Calculated properties

According to PBEsol, FeB-type hafnium monosilicide (space group #62) (external pressure of 5 GPa) (remark: without LO-TO splitting) has a highest-frequency Γ mode without LO–TO splitting of 433 cm^-1.
At the PET-OMat-S+D3(BJ) (machine-learned potential) level, Rb2Na2MgZn3As4 (space group Fmm2) (remark: without LO-TO splitting) shows a highest-frequency Γ mode without LO–TO splitting of 305 cm^-1.
At the PBEsol level, tetragonal cobalt iron antimonide (CoFeSb) (space group #129) (remark: without LO-TO splitting) shows a highest-frequency Γ mode without LO–TO splitting of 252 cm^-1.
At the HSE06+D3 level, trigonal S (sulphur) (space group #154) (+1.5% strain applied along the [0001] axis) (remark: without LO-TO splitting) shows a highest-frequency Γ mode without LO–TO splitting of 520 cm^-1. In the lab, unstrained S (orthorhombic (rhombic), Fddd) shows a highest zone-centre phonon of 477 cm⁻¹ (100 K, Raman-active Ag internal mode, Raman scattering).
At the HSE06 level, tetragonal Au-Ag-Cu-In compound Au2AgCuIn2 (space group #115) (remark: without LO-TO splitting) shows a highest-frequency Γ mode without LO–TO splitting of 154 cm^-1.
At the r2SCAN level, orthorhombic Ta-Pt compound TaPt2 (space group #71) ([100], [010] shear strain component = +1.2%) (remark: without LO-TO splitting) shows a highest-frequency Γ mode without LO–TO splitting of 172 cm^-1.
At the PBEsol level, orthorhombic platinum silicide (biaxially strained by +3% in the (100) plane) (remark: without LO-TO splitting) shows a highest-frequency Γ mode without LO–TO splitting of 393 cm^-1.
At the HSE12s level, trigonal zirconium telluride (Zr2Te) (space group #164) (remark: without LO-TO splitting) shows a highest-frequency Γ mode without LO–TO splitting of 246 cm^-1.
At the r2SCAN level, B6O (space group R-3m) (at 6 GPa) (remark: without LO-TO splitting) shows a highest-frequency Γ mode without LO–TO splitting of 1196 cm^-1.
At the r2SCAN level, α-SrSiO3 (space group C2/c) (+1.6% biaxial strain in the (100) plane) (remark: without LO-TO splitting) shows a highest-frequency Γ mode without LO–TO splitting of 1135 cm^-1.
At the PBEsol level, hexagonal Ir-Zn-Ga compound IrZnGa (space group #189) (remark: without LO-TO splitting) shows a highest-frequency Γ mode without LO–TO splitting of 248 cm^-1.
According to r2SCAN, tetragonal gold indium sulfide (AuInS2) (space group #115) (remark: without LO-TO splitting) has a highest-frequency Γ mode without LO–TO splitting of 292 cm^-1.
At the SOGGA11 level, wurtzite boron phosphide (remark: without LO-TO splitting) shows a highest-frequency Γ mode without LO–TO splitting of 800 cm^-1. Experimentally, BP (zinc blende, F-43m) has a highest zone-centre phonon of 794 cm⁻¹ (300 K, Raman scattering).
According to HSE06, BaSrF2 (space group R-3m) (+3% biaxial strain in the (0001) plane, other dimensions held) (remark: without LO-TO splitting) has a highest-frequency Γ mode without LO–TO splitting of 265 cm^-1.
According to PET-OMat-S (machine-learned potential), tetragonal Ta-Ir-Rh-Zn compound TaIrRhZn (space group #119) (+1.5% strain applied along the [001] axis) (remark: without LO-TO splitting) has a highest-frequency Γ mode without LO–TO splitting of 193 cm^-1.
At the r2SCAN level, YPd2Sn (space group Fm-3m) (at 7.5 GPa) (remark: without LO-TO splitting) shows a highest-frequency Γ mode without LO–TO splitting of 189 cm^-1.